{"compound": "La2Ni3Si2", "system": "(001) thin film, roughly 12 angstroms thick, using the ordered phase's crystallographic axes, outermost nickel atoms replaced by palladium", "method": "DFT (PBEsol)", "vacuum work function [eV]": 3.94}
{"compound": "MnNi3Ga", "space_group": "C2/c", "method": "PBEsol+DMFT", "largest persistent d-electron local moment in the paramagnet [μ_B]": 3.215, "largest instantaneous d-electron local moment [μ_B]": 3.442}
{"compound": "Sn3O4", "space_group": "P21/c", "system": "Hf substituting for Sn (6-fold site), 1 in 12", "method": "r2SCAN+rVV10", "lattice parameter a [Å]": 8.143, "length of lattice vector b [Å]": 4.852, "cell parameter along the c axis [Å]": 5.768, "average of the 6 shortest interatomic distances from the doping site [Å]": 2.084, "volume change per atom [%]": 0.519}
{"compound": "Ta5Mo2", "space_group": "R-3m", "method": "HISS", "density of electronic states g(E) within roughly 0.2 eV on either side of the Fermi level [states/eV per atom]": 0.701}
{"compound": "ScZnSn", "space_group": "Pnma", "method": "HSEsol", "density of electronic states g(E) within roughly 0.4 eV on either side of the Fermi level [states/eV per atom]": 0.421}
{"compound": "Ba2AuP", "space_group": "R-3m", "system": "(11-20) facet, 4.6 Å thick layer", "method": "MACE-MPA-0 (machine-learned potential)", "surface energy [J m-2]": 0.47}
{"compound": "ZrSe2 (zirconium diselenide)", "space_group": "P6_3mc", "system": "2D sheet, number of layers: 3", "method": "HSE06+D3", "remark": "doubtful", "ionization energy [eV]": 6.17, "experiment": "ZrSe2 (P-3m1): ionisation energy = 6.12 eV (single crystal, (001) face, photoemission)"}
{"compound": "Ti2In5", "space_group": "P4/mbm", "system": "(100) facet, 14.9 Å thick layer", "method": "DFT (PBEsol)", "density of electronic states g(E) within roughly 0.2 eV on either side of the Fermi level [states/eV per atom]": 0.911}
{"compound": "Cu5Sb", "space_group": "C2/m", "system": "(010) facet, 7.5 Å thick layer", "method": "DFT (PBEsol)", "theoretical electronic band gap [eV]": 0.00}
{"compound": "Fe2O3 (ferric oxide)", "space_group": "R-3c", "system": "Br_O defect, 1 of 24 replaced", "method": "r2SCAN+rVV10", "density of electronic states g(E) within roughly 0.4 eV on either side of the Fermi level [states/eV per atom]": 0.291, "spin polarisation in the vicinity of the Fermi level [%]": -90.36, "largest atomic spin magnetic moment [μ_B]": 4.052}
{"compound": "Ti2PtGe2", "space_group": "P4/mbm", "method": "HSE12s", "average volume per atom [Å³ per atom]": 15.5}
{"compound": "Rb2Se5", "space_group": "C2/m", "system": "neutral Rb vacancy, 28-atom cell", "method": "r2SCAN meta-GGA", "average outward breathing displacement of the defect's nearest neighbours [Å]": 0.015, "largest displacement of a host atom [Å]": 0.257}
{"compound": "TiTa2V3C3", "space_group": "P3m1", "method": "rMS-RPBEl", "density of electronic states g(E) within roughly 0.4 eV on either side of the Fermi level [states/eV per atom]": 0.589}
{"compound": "Bi2Sb2S3Te3", "space_group": "Pm", "system": "2D sheet, 1-layer-thick film", "method": "TASK", "ionization energy [eV]": 5.40}
{"compound": "half-Heusler TiPtGe", "space_group": "F-43m", "system": "Ir_Ge defect, 1 of 8 replaced", "method": "vdW-DF2", "remark": "doubtful: the moment doesn't fit the electron count, so bands are partly filled on this k-mesh", "net spin magnetisation per cell [μ_B]": 0.555, "largest atomic spin magnetic moment [μ_B]": 0.236}
{"compound": "Mn2Al3Si2", "space_group": "Cm", "system": "(010) facet, 6.0 Å thick layer", "method": "PBEsol+DMFT", "largest persistent d-electron local moment in the paramagnet [μ_B]": 2.424, "largest instantaneous d-electron local moment [μ_B]": 2.876}
{"compound": "Nb6CuP2", "space_group": "P-62m", "method": "HSE06 hybrid DFT", "average volume per atom [Å³ per atom]": 15.8}
{"compound": "Zr2Ni12Si7", "space_group": "P-3", "system": "Ge_Si defect (6-fold site), 1 of 14 replaced", "method": "r2SCAN+SOC", "remark": "doubtful: it includes the strain energy of another functional's geometry", "ΔE_sub [eV]": 0.42}
{"compound": "MgLaPd2Ge2", "space_group": "P-3m1", "system": "(10-10) facet, 15.0 Å thick layer", "method": "HSE06 hybrid DFT", "density of electronic states g(E) within roughly 0.2 eV on either side of the Fermi level [states/eV per atom]": 0.424}
{"compound": "Np2Pt2In", "space_group": "P4/mbm", "method": "MACE-MPA-0 (machine-learned potential)", "E_f [eV per atom]": -0.48}
{"compound": "Fe2NiGa", "space_group": "I4/mmm", "system": "(100) surface, 6.9 Å film", "method": "BEEF-vdW", "density of electronic states g(E) within roughly 0.2 eV on either side of the Fermi level [states/eV per atom]": 0.904, "spin polarisation in the vicinity of the Fermi level [%]": -53.15, "largest atomic spin magnetic moment [μ_B]": 2.638}
{"compound": "SnZnHg2S4", "space_group": "P-42m", "method": "DFT (PBEsol)", "remark": "doubtful: the cell and its end members may not have kept one structure", "formation energy referenced to the P-43m phases of SnHg3S4 and SnZn3S4 [meV atom⁻¹]": -4.590}
{"compound": "BaIrP", "space_group": "Cmce", "system": "(001) facet, 7.7 Å thick layer", "method": "DFT (PBEsol)", "E_vac − E_CBM [eV]": 3.90}
{"compound": "Fe3RuAl12", "space_group": "Amm2", "method": "DFT (PBEsol)", "formation energy referenced to the P42/mnm phases of FeAl3 and RuAl3 [meV atom⁻¹]": 3.637}